| Compound | Space group | Theory | Remark | Result | observed |
|---|---|---|---|---|---|
| ScZrMnAl3 | R3m | DFT (r2SCAN) | - | max. atomic moment 3.42 μB; μ0M 0.00 T; magnitude of the spin polarisation of the Fermi-level density of states 0.00 %; E(lowest non-FM order) − E(FM) -36 meV per magnetic atom | - |
| NaMoO2 | R-3m | DFT (r2SCAN) | - | max. atomic moment 0.75 μB; μ0M 0.00 T; magnitude of the spin polarisation of the Fermi-level density of states 0.00 %; E(lowest non-FM order) − E(FM) -29 meV per magnetic atom | - |
| KOsO₃ | #65 | DFT (r2SCAN) | - | max. atomic moment 0.61 μB; μ0M 0.00 T; E(lowest non-FM order) − E(FM) -75.1 meV per magnetic atom | - |
| W8O25 | P-4 | DFT (r2SCAN) | the magnetic order is undecided | max. atomic moment 0.57 μB; μ0M 0.02 T; E(lowest non-FM order) − E(FM) 0.0 meV per magnetic atom | - |
| La₂FePd₆ | #225 | DFT (r2SCAN) | - | max. atomic moment 3.05 μB; μ0M 0.00 T; magnitude of the spin polarisation of the Fermi-level density of states 0.00 %; E(lowest non-FM order) − E(FM) -17 meV per magnetic atom | - |
| UCoGeH₂ | #194 | DFT (PBEsol) | the magnetic order is undecided | max. atomic moment 1.09 μB; μ0M 0.27 T; magnitude of the spin polarisation of the Fermi-level density of states 84 %; E(lowest non-FM order) − E(FM) 4 meV per magnetic atom | - |
| Co₆Ir₄Zn₂Ga₇Al | #12 | DFT (PBEsol) | - | max. atomic moment 0.24 μB; μ0M 0.00 T; magnitude of the spin polarisation of the Fermi-level density of states 7 % | - |
| ScCoPtGa | #216 | DFT (r2SCAN) | - | max. atomic moment 1.59 μB; μ0M 0.00 T; magnitude of the spin polarisation of the Fermi-level density of states 0.00 %; E(lowest non-FM order) − E(FM) -38 meV per magnetic atom | - |
| TiTcSb | F-43m | DFT (r2SCAN) | - | max. atomic moment 0.76 μB; μ0M 0.25 T; magnitude of the spin polarisation of the Fermi-level density of states 30 %; E(lowest non-FM order) − E(FM) 27 meV per magnetic atom | - |
| Ag₈Mg₃PdSi₄Se₁₆ | #115 | HSEsol | - | max. atomic moment 0.73 μB; μ0M 0.03 T | - |
| FeCoSn₄ | #97 | DFT (r2SCAN) | - | max. atomic moment 2.54 μB; μ0M 0.00 T; magnitude of the spin polarisation of the Fermi-level density of states 0.00 %; E(lowest non-FM order) − E(FM) -7 meV per magnetic atom | - |
| SmAg₇Mn₇InF₄₈ | #1 | r2SCAN+U | 4f moments left out | max. atomic moment 2.47 μB; μ0M 0.19 T; E(lowest non-FM order) − E(FM) -12 meV per magnetic atom | - |
| FeCr₂S₄ (iron chromium sulfide) | #12 | DFT (r2SCAN) | the magnetic order is undecided | max. atomic moment 3.35 μB; μ0M 0.20 T; E(lowest non-FM order) − E(FM) -66 meV per magnetic atom | FeCr2S4 (Fd-3m): ordered moment = 3.69 μB (for Fe, 4 K, neutron powder diffraction); FeCr2S4 (normal spinel, Fd-3m): saturation moment per atom = 0.2686 μB (single crystal, 4.2 K, SQUID magnetometry) |
| KV₂Mo₂O₈(AsO₄) | #2 | r2SCAN+rVV10 | - | max. atomic moment 1.41 μB; μ0M 0.00 T; E(lowest non-FM order) − E(FM) -13 meV per magnetic atom | - |
| LiTi₃O₄ | #12 | DFT (r2SCAN) | the magnetic order is undecided | max. atomic moment 0.29 μB; μ0M 0.04 T; magnitude of the spin polarisation of the Fermi-level density of states 3 %; E(lowest non-FM order) − E(FM) 3 meV per magnetic atom | - |
| Tl₂CoTeO₇ | #74 | r2SCAN+U | - | max. atomic moment 2.63 μB; μ0M 0.00 T; magnitude of the spin polarisation of the Fermi-level density of states 0.00 %; E(lowest non-FM order) − E(FM) -7 meV per magnetic atom | - |